cubic HfPbO3, starting from the Pm-3m structure
functional: PBEsol
lowest optical phonon frequency at Γ (imaginary shown as negative): -111.8 cm^-1
average high-frequency dielectric constant: 6.706
isotropically averaged refractive index n(λ → ∞): 2.590
linear birefringence (e-ray index minus o-ray index): 0.000

tetragonal zinc tin phosphide (ZnSnP2) (P-4m2, No. 115)
functional: PET-OMat-S (machine-learned potential)
lowest optical phonon frequency at Γ (imaginary shown as negative): 83.62 cm^-1

LiH (Fm-3m), +1.5% uniaxial strain along [110]
functional: PBE
lowest optical phonon frequency at Γ (imaginary shown as negative): 555.0 cm^-1

trigonal titanium sulfide (TiS2) (P-3m1, No. 164), biaxially strained by -1.2% in the (0001) plane
functional: LDA
lowest optical phonon frequency at Γ (imaginary shown as negative): 203.4 cm^-1

orthorhombic SiS2 (Ibam)
functional: PET-OMAD-S+D3(BJ) (machine-learned potential)
lowest optical phonon frequency at Γ (imaginary shown as negative): 91.65 cm^-1

BiInS3, sheet
functional: PBEsol
lowest optical phonon frequency at Γ (imaginary shown as negative): 38.42 cm^-1

cubic lithium tantalum niobium oxide (Li2TaNbO6) (Fm-3m, No. 225)
functional: SevenNet-l3i5 (machine-learned potential)
lowest optical phonon frequency at Γ (imaginary shown as negative): -231.2 cm^-1

Ag3Sn (Pm-3m)
functional: PBEsol
lowest optical phonon frequency at Γ (imaginary shown as negative): 90.29 cm^-1

NbVWO8 (Cm)
functional: PET-MAD-S 1.6 (machine-learned potential)
lowest optical phonon frequency at Γ (imaginary shown as negative): -59.70 cm^-1

cubic Li2AgIn intermetallic (Fm-3m, No. 225)
functional: PET-OMAD-S (machine-learned potential)
lowest optical phonon frequency at Γ (imaginary shown as negative): 84.75 cm^-1

CuPb2Sn2 (Ccc2)
functional: PET-OMAD-S (machine-learned potential)
lowest optical phonon frequency at Γ (imaginary shown as negative): 25.55 cm^-1

tetragonal indium aluminum antimonide (InAl2Sb3) (I-4m2, No. 119)
functional: PBEsol
lowest optical phonon frequency at Γ (imaginary shown as negative): 44.09 cm^-1

orthorhombic TiW intermetallic (Cmmm, No. 65), +2.4% shear deformation between [010] and [100]
functional: PBEsol
lowest optical phonon frequency at Γ (imaginary shown as negative): 153.1 cm^-1

trigonal indium aluminum antimonide (InAlSb2) (P3m1, No. 156)
functional: PET-OMAD-S (machine-learned potential)
lowest optical phonon frequency at Γ (imaginary shown as negative): 39.45 cm^-1

C11b Ni2Ta
functional: MACE-MPA-0 (machine-learned potential)
lowest optical phonon frequency at Γ (imaginary shown as negative): 141.1 cm^-1

hexagonal MoWS2Se2 (P-6m2, No. 187), biaxially strained by -1.5% in the (0001) plane
functional: PBE+D3(BJ)
lowest optical phonon frequency at Γ (imaginary shown as negative): 31.24 cm^-1
average high-frequency dielectric constant: 13.05
isotropically averaged refractive index n(λ → ∞): 3.613

LaScO3 (P21/m)
functional: MACE-MPA-0 (machine-learned potential)
lowest optical phonon frequency at Γ (imaginary shown as negative): 99.29 cm^-1

matlockite-type SrFBr (P4/nmm), -3% uniaxial strain along [110], other dimensions held
functional: PBE
lowest optical phonon frequency at Γ (imaginary shown as negative): 84.96 cm^-1
average high-frequency dielectric constant: 3.214
isotropically averaged refractive index n(λ → ∞): 1.793
lab value: unstrained SrFBr (P4/nmm): refractive index 1.711 (powder, at 589 nm, along c, grain immersion in white light)

AlB2-type MgB2 (P6/mmm)
functional: PBE
lowest optical phonon frequency at Γ (imaginary shown as negative): 335.2 cm^-1

hafnium zirconium tin selenide (HfZrSn2Se8), free-standing 2D crystal, +1.2% in-plane uniaxial strain perpendicular to the shortest lattice vector
functional: MACE-MPA-0 (machine-learned potential)
lowest optical phonon frequency at Γ (imaginary shown as negative): 34.49 cm^-1

tetragonal Cr2Tl intermetallic (I4/mmm, No. 139), +0.5% [001] uniaxial strain
functional: PBEsol
lowest optical phonon frequency at Γ (imaginary shown as negative): 123.9 cm^-1

wurtzite InSb (P6_3mc, No. 186)
functional: PET-OMAD-S (machine-learned potential)
lowest optical phonon frequency at Γ (imaginary shown as negative): 33.07 cm^-1

tetragonal SnSiO4 (I-4m2, No. 119)
functional: LDA
lowest optical phonon frequency at Γ (imaginary shown as negative): 168.6 cm^-1
average high-frequency dielectric constant: 3.586
isotropically averaged refractive index n(λ → ∞): 1.894
linear birefringence (e-ray index minus o-ray index): 0.026

rock-salt LaP, +3% biaxial strain parallel to (001), zero out-of-plane strain
functional: PET-OMAD-S (machine-learned potential)
lowest optical phonon frequency at Γ (imaginary shown as negative): 105.4 cm^-1

orthorhombic ZnSiN2 (Pna2_1, No. 33), biaxially strained by +1% in the (010) plane
functional: PBE
lowest optical phonon frequency at Γ (imaginary shown as negative): 137.3 cm^-1
average high-frequency dielectric constant: 5.182
isotropically averaged refractive index n(λ → ∞): 2.276
lab value: ZnSiN2 (Pna21): refractive index 2.18 (film, at 676.4 nm, in the basal plane, TM guided mode, assumed to be n_y)

SnHf2SiO8 (Immm)
functional: MACE-MPA-0 (machine-learned potential)
lowest optical phonon frequency at Γ (imaginary shown as negative): 54.86 cm^-1

tetragonal silver copper bromide (AgCuBr2) (P-4m2, No. 115)
functional: vdW-DF-cx
lowest optical phonon frequency at Γ (imaginary shown as negative): -36.06 cm^-1

tetragonal yttrium palladium aluminum oxide (YPdAlO4) (I4mm, No. 107)
functional: MACE-MPA-0 (machine-learned potential)
lowest optical phonon frequency at Γ (imaginary shown as negative): 120.4 cm^-1

trigonal Zr2SeTe3 (P3m1, No. 156)
functional: rVV10
lowest optical phonon frequency at Γ (imaginary shown as negative): 10.46 cm^-1

monoclinic HgCd3S3Se (Pm, No. 6)
functional: PBEsol
lowest optical phonon frequency at Γ (imaginary shown as negative): 23.49 cm^-1

tetragonal RuCuAl2 intermetallic (P4/mmm, No. 123), -3% biaxial strain parallel to (100), zero out-of-plane strain
functional: PBEsol
lowest optical phonon frequency at Γ (imaginary shown as negative): 168.5 cm^-1

cubic AuAg2Sn intermetallic (Fm-3m, No. 225), in the unit cell of LiAg2Sn
functional: PBEsol
lowest optical phonon frequency at Γ (imaginary shown as negative): 99.48 cm^-1